## SrGeF6 (space group Fm-3m)
PET-MAD-S 1.6 (machine-learned potential) results
volume: 18.7 Å3/atom

## α-NiMoO4, substitutional W impurity at the Mo site (site 1 of 2), 1-in-4 replacement
PBEsol+DMFT results
max. long-lived d moment (PM state): 1.848 Bohr magnetons
instantaneous d-shell moment (maximum over sites): 1.896 Bohr magnetons

## C15 NbCr2 (space group Fd-3m, no. 227), substitutional Al impurity at the Nb site, 1-in-8 replacement
r²SCAN+SOC results
N(E) within ~0.4 eV of E_F: 0.792 states/eV per atom

## WTi2C2Si (space group P3m1), neutral Si-on-W antisite (3-fold site), 48-atom cell, from the pure elements
DFT-PBEsol results
formation energy: 1.63 eV

## Co2FeSi (space group Fm-3m), Pd substituting for Fe, 1 in 8
DFT (r2SCAN) results
N(E) within ~0.4 eV of E_F: 0.283 states/eV per atom
spin polarization near the Fermi level: 5.91 %
maximum local spin moment: 3.119 Bohr magnetons

## KCrS2 (space group R3m)
TM results
maximum local spin moment: 2.966 Bohr magnetons
experimental value: KCrS2 (R-3m): ordered moment 3.04 μB (powder, for Cr, neutron diffraction)

## NpAl3 (space group Pm-3m, no. 221), substitutional Ca impurity at the Np site, 1-in-8 replacement
DFT (LDA) results
remark: not the ground state
N(E) within ~0.4 eV of E_F: 1.541 states/eV per atom
spin polarization near the Fermi level: 62.46 %
total spin moment m_s of the cell: 26.89 Bohr magnetons
maximum local spin moment: 3.273 Bohr magnetons

## CaNi3CuB (space group P6/mmm, no. 191), substitutional Co impurity at the Cu site, 1-in-6 replacement
DFT (r2SCAN) results
N(E) within ~0.4 eV of E_F: 0.414 states/eV per atom
spin polarization near the Fermi level: -13.66 %
total spin moment m_s of the cell: 2.134 Bohr magnetons
maximum local spin moment: 1.960 Bohr magnetons